Computed values

We ran SOGGA on BeHg4Se5 (I-4) (-1.6% biaxial strain in the (100) plane) and found that its calculated band gap is 0.0 eV.
We ran r²SCAN on HfZr3O8 (I-42m) (+1.5% biaxial strain in the (100) plane) and found that its lattice constant c is 10.58 Å, its density is 6.990 g/cm³, its mean distance to the nearest neighbour is 2.062 Å, its shortest distance from O to its first shell of neighbours is 2.045 Å, its longest distance from O to its first shell of neighbours is 2.088 Å and its strain normal to the (100) plane is -0.622 %.
We ran r²SCAN on Ga5CoU (P4/mmm, no. 123) (+1.5% biaxial strain in the (001) plane) and found that its strain normal to the (001) plane is -1.010 %.
We ran MACE-MPA-0 (machine-learned potential) on GaRhLi2 (F-43m, no. 216) (+2.4% biaxial strain in the (001) plane, other dimensions held) and found that its lowest optical phonon at the zone centre (negative if imaginary) is 148.1 cm⁻¹.
When Bi2Ti (Pnma, no. 62) is calculated with r²SCAN, the density of states within about 0.4 eV of the Fermi level is 0.569 states/eV per atom.
When Ca4Mg2As2BiSb (Cm, no. 8) (+0.5% uniaxial strain along [001]) is calculated with GGA-PBEsol, the mean electron mass is 0.29 m_e.
When ordered Zn0.5Cd0.5Se2 (P21/c, no. 14) is calculated with GGA-PBEsol, the mean electron mass is 0.27 m_e.
We ran HISS on CoMnV6 (Cmmm, no. 65) and found that its volume is 12 Å³/atom.
When GaOsO4 (P21/c, no. 14) is calculated with GGA-PBEsol, the density of states within about 0.4 eV of the Fermi level is 0.559 states/eV per atom.
When Ba2SrTe3 (P-3m1, no. 164) is calculated with PET-OMat-S (machine-learned potential), the energy of formation is -1.8 eV/atom.
When ordered Mg0.25Cd0.75Se0.25S0.25Te0.5 (Cm, no. 8) is calculated with B3PW91, the calculated smallest direct gap is 1.992 eV.
We ran PBEsol+SOC on Fe2LaSrO5 (P4/mmm, no. 123) and found that its calculated band gap is 0.0 eV.
When Ru2MoNb3 (P4/mmm, no. 123) (+1% biaxial strain in the (001) plane) is calculated with HSE, the calculated band gap is 0.0 eV.
When Pb4O2TeSe (Amm2) is calculated with DFT-LDA, the calculated smallest direct gap is 1.071 eV.
When antimony selenobromide (SbSeBr) (P3m1, no. 156) is calculated with DFT-LDA, the median energy of the optical transitions is 3.391 eV.
We ran r2SCAN+rVV10 on SnZr2S3Se3 (P3m1, no. 156) and found that its calculated smallest direct gap is 1.217 eV.
We ran PBEsol+DMFT on Mn3Ir (Pm-3m) and found that its largest lasting moment of a d shell in the paramagnet is 3.744 μB and its largest instantaneous moment of a d shell is 3.875 μB.
When Bi4AuPd3Sr2 (P-4m2, no. 115) is calculated with HSE, the energy of formation is -0.7 eV/atom.
We ran DFT-LDA on urea (CH4N2O) and found that its calculated band gap is 4.9 eV. Experimentally, it has an optical gap of 6.18 eV (optical data).
When GaNiInF6 (P312, no. 149) is calculated with PBEsol+SOC, the largest spin moment on one atom is 1.663 μB and the largest orbital moment on one atom, in size is 0.160 μB.
We ran DFT-LDA on C14H4S12 (P-1) (-1% biaxial strain in the (001) plane) and found that its mean electron mass is 2.52 m_e.
We ran r²SCAN on MnK2CsO4 (I-42m, no. 121) and found that its largest spin moment on one atom is 1.702 μB.
We ran SevenNet-l3i5+D3(BJ) (machine-learned potential) on C16H10ZnN4O2 (P-1) (-1.2% uniaxial strain along [100]) and found that its volume is 9 Å³/atom.
We ran GGA-PBEsol on Y6As2SbBi3 (C2/m, no. 12) and found that its volume is 28 Å³/atom.
When BaVO3 (P-3m1) is calculated with r²SCAN, the volume is 13 Å³/atom.
When U3O8 (P-62m) (started as P-62m) is calculated with GGA-PBEsol, the energy of formation is -3.1 eV/atom. As measured, U3O8 (α, orthorhombic, Amm2) has a formation enthalpy of -853.5 kcal/mol.
When Ga3Fe4Ge (R3, no. 146) is calculated with MACE-MPA-0 (machine-learned potential), the lowest optical phonon at the zone centre (negative if imaginary) is 67.24 cm⁻¹.
When Na2ZnGeTe4 (I-4) is calculated with PET-OMat-S (machine-learned potential), the lowest optical phonon at the zone centre (negative if imaginary) is 46.30 cm⁻¹.
We ran DFT-LDA on Sc2ZnO (R-3m, no. 166) and found that its density of states within about 0.2 eV of the Fermi level is 0.594 states/eV per atom, its mean Fermi velocity is 3.125 10⁵ m/s, its shear modulus (Hill average) is 64.19 GPa, its Young's modulus (Hill average) is 163.2 GPa, its elastic constant C11 is 225.7 GPa and its elastic constant C12 is 56.10 GPa.
We ran TM on ordered Mg0.5Hg0.5PbAs2 (I-4, no. 82) (+0.5% biaxial strain in the (001) plane) and found that its volume is 29 Å³/atom.
When a two-dimensional (2D) nanosheet of ordered W0.5Mo0.5O3 (+2% biaxial strain in its plane) is calculated with r²SCAN, the mean distance to the nearest neighbour is 1.779 Å, the height between the outermost atoms is 6.215 Å, the shortest distance from O to its first shell of neighbours is 1.669 Å and the longest distance from O to its first shell of neighbours is 2.112 Å.
We ran r²SCAN on CuCo3MoTa (R3m, no. 160) and found that its density is 11.17 g/cm³, its mean distance to the nearest neighbour is 2.505 Å, its lattice constant a is 4.718 Å, its lattice constant c is 11.97 Å and its mean distance from the Mo site to its 16 nearest neighbours is 2.831 Å.